| Compound | Symmetry | Case | observed | Theory | Remark | Result |
|---|---|---|---|---|---|---|
| MgZn4S5 | R3m, No. 160 | biaxially strained by +3% in the (0001) plane | - | PBE | - | static dielectric constant 10 |
| Sn2OH2 | C2/m, No. 12 | biaxially strained by +1.5% in the (010) plane | - | LDA | - | energy relative to the unstrained cell 1.640 meV/atom; mean in-plane stress, positive in tension 1.106 GPa |
| GeSi2N4 | Imma | -1.6% biaxial strain in the (001) plane | - | GFN1-xTB (tight binding) | - | energy relative to the unstrained cell 6.858 meV/atom; mean in-plane stress, positive in tension -7.485 GPa |
| MgMnF4 | Cmmm | - | - | PBEsol | - | elastic Debye temperature 464.6 K |
| CdCr2Te4 | Fd-3m, No. 227 | - | - | HSEsol | - | magnetic moment 0.9 μB/atom |
| SnGeSb4Te8 | - | isolated sheet | - | r2SCAN | - | ionization potential 4.7 eV |
| KLaSn2O6 | P4/mmm | +0.8% biaxial strain in the (001) plane | - | PBEsol | - | volume 14 Å³/atom |
| palladium | - | - | shear modulus 43 GPa (polycrystal, coarse-grained, fully dense), Young's modulus 121 GPa, C11 222.13 GPa (single crystal, 293 K, ultrasonic), C12 177.1 GPa (single crystal, 293 K, ultrasonic), C44 71.7 GPa (single crystal), Poisson's ratio 0.375 | GFN1-xTB (tight binding) | - | shear modulus (Hill average) 12.65 GPa; Young's modulus (Hill average) 36.90 GPa; elastic constant C11 154.9 GPa; elastic constant C12 147.2 GPa; elastic constant C44 26.35 GPa; Poisson's ratio (Hill average) 0.459 |
| Co2PtNi2 | R3m | +2.4% biaxial strain in the (11-20) plane | - | PBEsol | - | strain normal to the (11-20) plane -1.373 % |
| ScGe2SbS5 | P3m1, No. 156 | - | - | rev-vdW-DF2 | doubtful | hole mass (harmonic mean over directions) 1.261 m_e |
| pyrochlore yttrium hafnate | - | - | - | SevenNet-0 (machine-learned potential) | without LO-TO splitting | highest zone-center phonon 781 cm-1 |
| Mg7SeSTe5 | Cm, No. 8 | - | - | LDA | - | calculated smallest direct gap 2.027 eV |
| Sn3Se4S2 | - | isolated sheet, uniaxially strained in-plane by +2%, normal to a shortest lattice vector, remaining dimensions unchanged | - | PBEsol | - | electron affinity 5.4 eV |
| Ag2Ga2Se3Te | P3m1, No. 156 | - | - | r2SCAN+D3(BJ) | - | density 5.635 g/cm³; mean distance to the nearest neighbour 2.505 Å; lattice constant a 3.998 Å; lattice constant c 30.65 Å; mean distance from the Ag site to its 4 nearest neighbours 2.546 Å |
| cubic perovskite lead metastannate | - | - | PbSnO3 (Fd-3m): band gap 2.8 eV (powder, UV-vis diffuse reflectance) | LAK | - | calculated band gap 2.4 eV |
| Lu2Mn3Si6 | Cmmm, No. 65 | - | - | PBE | - | formation energy -0.3 eV/atom |